With PBE, we obtain for the (11$\bar{2}$0) surface plane of scandium aluminate in R3c (film 7.6 angstroms in thickness) a calculated smallest valence-to-conduction band gap at the same k-point of 3.716 eV.
Calculations on the (11$\bar{2}$0) surface plane of wurtzite indium nitride (film 10.7 angstroms in thickness) with r2SCAN yield a surface formation energy of 1.5 J/m².
With PBE, we obtain for an arsenic dopant on a sulfur site (next to 3 Sb and 3 Sn) in a sheet of SnBiSbS$_4$ (site fraction 1/16) a total spin moment per cell of 1 μ_B and a largest local magnetic moment (spin contribution) of 0.084 μ_B.
Calculations on a cadmium dopant on an indium site (site 1 of 2) in In$_2$Ga$_2$AlAs$_5$ in Cm (site fraction 1/6) with PBEsol yield an energy of substitution of 0.7 eV.
With r2SCAN, we obtain for La$_2$Zn$_6$SnGe$_2$ in Amm2 a mean interatomic distance between tin and its 5 nearest neighbouring atoms of 2.689 angstrom.
With r2SCAN, we obtain for the (110) surface of zinc-blende FeN in F-43m (9.0 Å film) (remark: doubtful: it includes the strain energy of another functional's geometry) a surface formation energy of 1.8 J/m².
Calculations on the (001) surface plane of palladium in Fm$\bar{3}$m (film 11.7 angstroms in thickness) with r2SCAN yield an average nearest-neighbor distance ⟨d$_{NN}$⟩ of 2.759 angstrom, a film thickness (nucleus to nucleus) of 9.733 angstrom and a minimum atomic pair distance r$_{min}$ of 2.756 angstrom.
Calculations on the (100) surface of In2GaN3 in Cmc21 (15.6 Å film) with PBE yield a surface formation energy of 1.4 J/m².
With PBE+D3(BJ), we obtain for the (100) surface plane of SrBiO$_2$Cl in Cmcm (film 8.5 angstroms in thickness) a calculated smallest valence-to-conduction band gap at the same k-point of 1.528 eV. As measured, bulk SrBiO2Cl (Cmcm) has a band gap of 3.5 eV (powder).
With PBE, we obtain for TiTaNb$_2$N$_4$ in P3m1 an electronic DOS in a window of about ±0.4 eV centered on the Fermi energy of 0.303 states/eV per atom.
Calculations on a nanosheet of antimony trisulfide in R$\bar{3}$m (1 monolayer) with PBE+D3 yield an IP of 6.0 eV.
With PBE, we obtain for the (100) surface plane of MnP-type nickel monosilicide (film 10.2 angstroms in thickness) an electronic DOS in a window of about ±0.2 eV centered on the Fermi energy of 0.430 states/eV per atom.
Calculations on La2YH6F3 in R-3m with PBEsol yield a B$_0$ of 63 GPa.
Calculations on the (11$\bar{2}$0) surface plane of CoRu in R$\bar{3}$m (film 6.4 angstroms in thickness) with LDA yield a net spin moment of 0.6 μB per atom.
With WC, we obtain for In3Ga3Al2Sb8 in Cm (remark: doubtful: it includes the strain energy of another functional's geometry) an E$_{form}$ of -0.1 eV per atom.
With r2SCAN, we obtain for a scandium dopant on a tin site (site 1 of 4) in ordered Sn$_{0.5}$Ge$_{0.5}$ in P3m1 (with 25% scandium) a cell length a of 4.272 angstrom, a unit cell dimension c of 14.72 angstrom, an average nearest-neighbor distance at the 4-coordinate dopant site of 2.693 angstrom and a ΔV/V (per-atom volumes) of 0.656 %.
Calculations on a nickel dopant on a titanium site in Ba$_2$ZrTiO$_6$ in Fm$\bar{3}$m (site fraction 1/4) with PBEsol yield a cell length a of 8.129 angstrom, an average nearest-neighbor distance at the 6-coordinate dopant site of 1.943 angstrom and a ΔV/V (per-atom volumes) of -1.335 %.
With r²SCAN+D3(BJ), we obtain for Hf$_3$ZrTe$_5$Se$_3$ in Cm a mean interatomic distance between tellurium and its 3 nearest neighbouring atoms of 2.881 angstrom.
Calculations on a neutral silicon-site vacancy (site 2 of 3) in ordered Ge$_{0.7}$Si$_{0.3}$ in R3m (30-atom host supercell) with PBE yield a mean radial shift ⟨Δr⟩ of the defect's first neighbours (negative if inward) of -0.283 angstrom and a maximum change in position of a host atom of 0.431 angstrom.
With PET-OMAD-S (machine-learned potential), we obtain for neutral interstitial selenium in ordered CdS$_{0.5}$Se$_{0.5}$ in P3m1 (36-atom host supercell, chemical potentials taken from the elemental phases) a formation energy E$_f$ of 1.5 eV.
Calculations on MoSi$_4$C$_5$ in P3m1 with r2SCAN yield a cell length a of 3.091 angstrom and a unit cell dimension c of 13.10 angstrom.
Calculations on the (010) surface plane of ordered Hf$_{0.5}$Zr$_{0.5}$O$_2$ in Pc (film 15.7 angstroms in thickness) with PBE0@PBE yield an IP of 8.9 eV.
Calculations on a nanosheet of GeBi$_2$Te$_4$ in R$\bar{3}$m (1 monolayer) with r²SCAN+rVV10 yield a cleavage energy E$_{cl}$ of 0.3 J/m².
With PBE+D3(BJ), we obtain for rock-salt lutetium monosulfide an average volume per atom of 19 Å3/atom. When it is measured, the volume is 18.85 Å³/atom (diffraction).